First-principles data

CuSrBaO2Br (R-3m, no. 166), periodic 2/2 multilayer / MACE-MPA-0+D3(BJ) (machine-learned potential) / GH 14.78 GPa / Hill Young's modulus EH 39.91 GPa / single-crystal elastic constant C11 65.99 GPa / single-crystal elastic constant C12 35.16 GPa / single-crystal elastic constant C13 31.28 GPa / single-crystal elastic constant C33 70.79 GPa
Ag2GaAlS4 (I-4) / PET-OMAD-S (machine-learned potential) / GH 19.46 GPa / Hill Young's modulus EH 53.44 GPa / single-crystal elastic constant C11 89.57 GPa / single-crystal elastic constant C12 65.04 GPa / single-crystal elastic constant C13 59.95 GPa / single-crystal elastic constant C33 82.50 GPa
Mo2ZrHfN4 (P-6m2, no. 187), periodic 1/1 multilayer / PET-MAD-S 1.6 (machine-learned potential) / GH 151.0 GPa / Hill Young's modulus EH 369.4 GPa / single-crystal elastic constant C11 428.0 GPa / single-crystal elastic constant C12 144.3 GPa / single-crystal elastic constant C13 92.08 GPa / single-crystal elastic constant C33 488.9 GPa
MoTiSiGe (P-6m2, no. 187), periodic 2/2 multilayer / PET-OMAD-S (machine-learned potential) / GH 63.03 GPa / Hill Young's modulus EH 165.4 GPa / single-crystal elastic constant C11 168.9 GPa / single-crystal elastic constant C12 106.1 GPa / single-crystal elastic constant C13 149.5 GPa / single-crystal elastic constant C33 265.5 GPa
GaLiSeS (P2/c, no. 13), periodic 2/2 multilayer / PET-OMAD-S+D3(BJ) (machine-learned potential) / GH 30.26 GPa / Hill Young's modulus EH 77.82 GPa / isotropic Poisson ratio (VRH) 0.286 / aggregate compressional wave velocity VP 4.654 km s⁻¹ / shear sound speed (polycrystalline) 2.549 km s⁻¹ / Debye temperature derived from elastic moduli 330.9 K
IrNiY (Pma2, no. 28), periodic 2/2 multilayer / PET-OMat-S (machine-learned potential) / GH 61.69 GPa / Hill Young's modulus EH 162.9 GPa / isotropic Poisson ratio (VRH) 0.320 / aggregate compressional wave velocity VP 4.556 km s⁻¹ / shear sound speed (polycrystalline) 2.343 km s⁻¹ / Debye temperature derived from elastic moduli 305.4 K
ZrTaW (Imma) / EAM (force field) / GH 79.54 GPa / Hill Young's modulus EH 208.5 GPa / ω_max(Γ) of the simulation cell 356.0 cm-1
AlInGa2Sb4 (Pc), 2 + 2 superlattice / PET-OMat-S (machine-learned potential) / GH 23.79 GPa / Hill Young's modulus EH 60.01 GPa
ordered TiSi0.5Ge0.5 (Pmmm, no. 47) / PET-MAD-S 1.6 (machine-learned potential) / GH 32.94 GPa / Hill Young's modulus EH 90.83 GPa
ordered Ba0.5Sr0.5O2 (Pmmn, no. 59), periodic 2/2 multilayer / SevenNet-0 (machine-learned potential) / GH 36.54 GPa / Hill Young's modulus EH 92.89 GPa / isotropic Poisson ratio (VRH) 0.271 / aggregate compressional wave velocity VP 4.813 km s⁻¹ / shear sound speed (polycrystalline) 2.697 km s⁻¹ / Debye temperature derived from elastic moduli 355.2 K
ordered Si0.5Ge0.5 (Pmma, no. 51), periodic 2/2 multilayer / GFN1-xTB (tight binding) / GH 39.56 GPa / Hill Young's modulus EH 101.4 GPa
RuNiGeSi (P1, no. 1), periodic 2/2 multilayer / MACE-MPA-0 (machine-learned potential) / GH 74.16 GPa / Hill Young's modulus EH 194.5 GPa / ω_max(Γ) of the simulation cell 356.1 cm-1
FeCoPtNi (R3m) / EAM (force field) / GH 49.72 GPa / Hill Young's modulus EH 136.2 GPa / single-crystal elastic constant C11 272.3 GPa / single-crystal elastic constant C12 143.1 GPa / single-crystal elastic constant C13 113.6 GPa / single-crystal elastic constant C33 278.1 GPa
Ni4PtPdFe2 (Pmm2, no. 25), periodic 1/1 multilayer / MACE-MPA-0 (machine-learned potential) / GH 90.69 GPa / Hill Young's modulus EH 236.3 GPa / ω_max(Γ) of the simulation cell 246.9 cm-1 / isotropic Poisson ratio (VRH) 0.303 / aggregate compressional wave velocity VP 5.453 km s⁻¹ / shear sound speed (polycrystalline) 2.901 km s⁻¹
HfSeS (P-3m1, no. 164), periodic 4/4 multilayer / PET-OMAD-S+D3(BJ) (machine-learned potential) / GH 33.39 GPa / Hill Young's modulus EH 80.53 GPa / single-crystal elastic constant C11 124.4 GPa / single-crystal elastic constant C12 22.49 GPa / single-crystal elastic constant C13 17.61 GPa / single-crystal elastic constant C33 65.98 GPa
Co2NiPtCu4 (P4mm), 1 + 1 superlattice / PET-OMat-S (machine-learned potential) / GH 69.98 GPa / Hill Young's modulus EH 184.3 GPa / single-crystal elastic constant C11 286.0 GPa / single-crystal elastic constant C12 89.32 GPa / single-crystal elastic constant C13 144.5 GPa / single-crystal elastic constant C33 191.6 GPa
SnInAu3Ag3 (P3m1, no. 156), periodic 2/2 multilayer / PET-OMAD-S (machine-learned potential) / GH 19.02 GPa / Hill Young's modulus EH 53.80 GPa / isotropic Poisson ratio (VRH) 0.415 / aggregate compressional wave velocity VP 3.143 km s⁻¹ / shear sound speed (polycrystalline) 1.200 km s⁻¹ / Debye temperature derived from elastic moduli 154.5 K
PdAgCo2 (P-6m2, no. 187), periodic 1/1 multilayer / PET-OMat-S (machine-learned potential) / GH 55.63 GPa / Hill Young's modulus EH 147.7 GPa / single-crystal elastic constant C11 235.6 GPa / single-crystal elastic constant C12 119.4 GPa / single-crystal elastic constant C13 85.42 GPa / single-crystal elastic constant C33 235.8 GPa
PdPtGeSi (P21), 2 + 2 superlattice / MACE-MPA-0 (machine-learned potential) / GH 50.47 GPa / Hill Young's modulus EH 135.6 GPa
Li6O2BrCl (P4/mmm, no. 123), periodic 1/1 multilayer / DFT (LDA) / GH 45.23 GPa / Hill Young's modulus EH 108.0 GPa / isotropic Poisson ratio (VRH) 0.194 / aggregate compressional wave velocity VP 6.589 km s⁻¹ / shear sound speed (polycrystalline) 4.060 km s⁻¹ / Debye temperature derived from elastic moduli 591.9 K
Sc2NbVSi4 (Pm), 1 + 1 superlattice / PET-OMAD-S (machine-learned potential) / GH 83.45 GPa / Hill Young's modulus EH 207.4 GPa / ω_max(Γ) of the simulation cell 428.2 cm-1
RuTiSrBaO6 (P4/mmm, no. 123), periodic 2/2 multilayer / SevenNet-0 (machine-learned potential) / GH 72.35 GPa / Hill Young's modulus EH 187.3 GPa / single-crystal elastic constant C11 230.8 GPa / single-crystal elastic constant C12 112.5 GPa / single-crystal elastic constant C13 107.7 GPa / single-crystal elastic constant C33 247.1 GPa
Al2Fe4WV (P4/mmm, no. 123), periodic 1/1 multilayer / PET-OMat-S (machine-learned potential) / GH 113.3 GPa / Hill Young's modulus EH 290.2 GPa / isotropic Poisson ratio (VRH) 0.281 / aggregate compressional wave velocity VP 6.495 km s⁻¹ / shear sound speed (polycrystalline) 3.585 km s⁻¹ / Debye temperature derived from elastic moduli 518.6 K
NiFeMn (I4mm, no. 107) / PET-OMat-S (machine-learned potential) / GH 59.18 GPa / Hill Young's modulus EH 147.3 GPa / single-crystal elastic constant C11 218.3 GPa / single-crystal elastic constant C12 -20.07 GPa / single-crystal elastic constant C13 86.95 GPa / single-crystal elastic constant C33 123.4 GPa; vs measured: NiFeMn (alloy, Fm-3m): shear modulus 76.1 GPa (293 K)
NbTaCN (P321, no. 150), periodic 1/1 multilayer / PET-MAD-S 1.6 (machine-learned potential) / GH 156.7 GPa / Hill Young's modulus EH 395.8 GPa / single-crystal elastic constant C11 459.6 GPa / single-crystal elastic constant C12 217.1 GPa / single-crystal elastic constant C13 136.7 GPa / single-crystal elastic constant C33 605.5 GPa
La2MnCoSiGe (Pm), 2 + 2 superlattice / SevenNet-l3i5 (machine-learned potential) / GH 21.63 GPa / Hill Young's modulus EH 57.25 GPa
Ni2Ru2GeSi3 (Pm, no. 6) / MACE-MPA-0 (machine-learned potential) / GH 87.08 GPa / Hill Young's modulus EH 221.3 GPa / ω_max(Γ) of the simulation cell 352.6 cm-1 / isotropic Poisson ratio (VRH) 0.271 / aggregate compressional wave velocity VP 6.118 km s⁻¹ / shear sound speed (polycrystalline) 3.429 km s⁻¹
NiPtSiGe (P21, no. 4), periodic 2/2 multilayer / PET-OMat-S (machine-learned potential) / GH 45.16 GPa / Hill Young's modulus EH 122.7 GPa
Ga4P2SbAs (Cm, no. 8), periodic 1/1 multilayer / GFN1-xTB (tight binding) / GH 31.37 GPa / Hill Young's modulus EH 80.59 GPa / ω_max(Γ) of the simulation cell 306.1 cm-1
MoWSe2S2 (P-6m2, no. 187), periodic 4/4 multilayer / PBE+D3(BJ) / GH 45.40 GPa / Hill Young's modulus EH 109.2 GPa / single-crystal elastic constant C11 218.2 GPa / single-crystal elastic constant C12 46.08 GPa / single-crystal elastic constant C13 12.71 GPa / single-crystal elastic constant C33 67.92 GPa
SnTiSe4 (I-4) / SevenNet-0+D3(BJ) (machine-learned potential) (remark: doubtful: it relaxed to a cell whose proportions differ from the given one's by over 8%) / GH 10.48 GPa / Hill Young's modulus EH 28.05 GPa / single-crystal elastic constant C11 39.12 GPa / single-crystal elastic constant C12 24.37 GPa / single-crystal elastic constant C13 23.44 GPa / single-crystal elastic constant C33 38.71 GPa
ZnPdHf2 (P4/mmm, no. 123) / MACE-MPA-0 (machine-learned potential) / GH 42.25 GPa / Hill Young's modulus EH 113.1 GPa / single-crystal elastic constant C11 147.9 GPa / single-crystal elastic constant C12 109.8 GPa / single-crystal elastic constant C13 98.53 GPa / single-crystal elastic constant C33 145.4 GPa